Calculations on LiRuP (No. 189) with GGA-PBEsol yield a formation energy of -0.65 eV/atom. Calculations on a sheet of TaNbO2Se2 with GGA-PBEsol yield a formation energy of -1.56 eV/atom. With PW91, we obtain for LuBi2 (No. 64) a formation energy of -0.40 eV/atom. Calculations on CdAl2SnSb4 (No. 8) with GGA-PBEsol yield a formation energy of -0.03 eV/atom. Calculations on BaSrZr2O6 (No. 160) with r²SCAN yield a formation energy of -3.57 eV/atom. Calculations on PbSn4S2Te3 (I4mm) with GGA-PBEsol yield a formation energy of -0.32 eV/atom. Calculations on VMnGa5 (No. 65) with GGA-PBE yield a formation energy of -0.17 eV/atom. Calculations on Cu2InAlO4 (P-3m1) with GGA-PBE yield a formation energy of -1.51 eV/atom. Calculations on HfNiGeSi (No. 6) with GGA-PBEsol yield a formation energy of -0.42 eV/atom. With optB88-vdW, we obtain for TiMoSi2 (No. 25) (remark: doubtful: it includes the strain energy of another functional's geometry) a formation energy of -0.30 eV/atom. Calculations on Ni4SeTe3 (No. 164) (P-3m1 order with 25% unlike pairs) with MACE-MPA-0 (machine-learned potential) yield a formation energy of -0.20 eV/atom. Calculations on YAlN2 (No. 166) with AM05 yield a formation energy of -1.50 eV/atom. Calculations on bismuth ferrite (No. 160) with vdW-DF-C09 (remark: doubtful: it includes the strain energy of another functional's geometry) yield a formation energy of -1.38 eV/atom. Calculations on GaAlAsSb (No. 156) with optB88-vdW yield a formation energy of -0.29 eV/atom. Calculations on ScSnSe2I (No. 119) with RPBE+SOC yield a formation energy of -0.85 eV/atom. Calculations on SnGeS2 (No. 6) with GGA-PBEsol yield a formation energy of -0.38 eV/atom. Calculations on PbMgSSe (No. 123) with PET-OMat-S (machine-learned potential) yield a formation energy of -0.79 eV/atom. With r²SCAN, we obtain for RuCoNiAl6 (No. 156) (remark: doubtful: it includes the strain energy of another functional's geometry) a formation energy of -0.34 eV/atom. Calculations on niobium ditelluride (No. 194) with r2SCAN+rVV10 yield a formation energy of -0.53 eV/atom. With PW91, we obtain for Cr3P (No. 121) (remark: doubtful: it includes the strain energy of another functional's geometry) a formation energy of -0.28 eV/atom. Measurements on Cr3P (I-4) find a formation enthalpy of -184.2 kJ/mol (powder, 298.15 K, Knudsen effusion and DSC). With MACE-MPA-0 (machine-learned potential), we obtain for In2AlGaS6 (No. 1) a formation energy of -0.70 eV/atom. With LAK, we obtain for Hf2PtZn (P4mm) (remark: doubtful: it includes the strain energy of another functional's geometry) a formation energy of -0.63 eV/atom. Calculations on Cu2SnGeO4 (No. 8) with r2SCAN+rVV10 (remark: doubtful: it includes the strain energy of another functional's geometry) yield a formation energy of -0.91 eV/atom. With r²SCAN, we obtain for ScAlN2 (R-3m) (remark: doubtful: it includes the strain energy of another functional's geometry) a formation energy of -1.76 eV/atom.